DFT results

compound; symmetry; case; lab value; theory; result
orthorhombic FePd2PtNi4; Pmmm; -; -; HISS; net spin moment 0.96 μB per atom
Mg4Zn3O7; R3m; -; -; PBEsol; "directionally averaged hole effective mass (harmonic mean) 1.198 m0; relative energy taking the R-3m atomic ordering with 14% unlike-species pairs as zero -1.405 meV/atom"
tetragonal Ti3Zn; I4/mmm; -; -; r2SCAN; calculated VBM–CBM gap 0.00 eV
rhombohedral HgZn3S3Te; R3m; -; -; r2SCAN; E_form -0.63 eV atom⁻¹
orthorhombic carbon disulphide; Cmce; +4.5% biaxial strain in the (010) plane, other dimensions held; -; DSH; calculated minimum direct band gap 6.383 eV
monoclinic CaMg5Se6; C2/m; +0.8% biaxial strain in the (100) plane; -; PBEsol; atomic volume 21.3 Å3/atom
Mg2Pb5S5Se2; Cm; -; -; PBEsol; atomic volume 24.1 Å3/atom
cubic SrCu3Ge4O12; Im-3; +1% biaxial strain in the (001) plane; -; PET-OMat-S (machine-learned potential); "E_strained − E_unstrained 2.366 meV/atom; mean in-plane stress σ∥ (positive = tensile) 3.714 GPa"
Nb5CrMn4; P4/mmm; -3% biaxial strain in the (001) plane; -; PBEsol; atomic volume 13.4 Å3/atom
zinc-blende CdSe; F-43m; -; CdSe (P63mc): volume 28.05 Å³/atom (diffraction); LDA; atomic volume 27.7 Å3/atom
trigonal AlGa5N5As; P3m1; -; -; HSE06; DOS near EF (about ±0.4 eV) 0.049 states/eV per atom
orthorhombic InSbTe3; Cmc21; -; -; rev-vdW-DF2; E_form -0.18 eV atom⁻¹